First-principles data

In experiments on ZrO (Fm-3m), the volume is 12.33 Å³/atom (diffraction).
Task: estimate the HSE12 result for hexagonal ZrO in P-62m, no. 189.
Answer: average volume per atom 12.6 Å³/atom

Q: What does HSE06 give for ZnCdO2 in P4/mmm, no. 123 (+3.6% uniaxial strain along [001], other dimensions held) (remark: doubtful)?
A: The theoretical E_gap is 0.79 eV.

Q: What does PBEsol give for LaV2CoIr in Cmcm, no. 63?
A: The B0 is 146 GPa.

Experiment gives Hf3N4 (I-43d) a volume of 10.75 Å³/atom (diffraction).
Q: What does HISS give for cubic Hf3N4 in I-43d, no. 220?
A: The average volume per atom is 10.7 Å³/atom.